DFT results

According to r2SCAN+rVV10, L10 NiMn (P4/mmm) has an average volume per atom of 12.3 Å³ per atom. In the lab, NiMn (P4/mmm) shows a volume of 11.89 Å³/atom (diffraction).
At the MS-B86bl level, the rhombohedral ZnAg2Sr(11-20) surface (R3m) (4.5 Å film) shows a work function of 3.32 eV.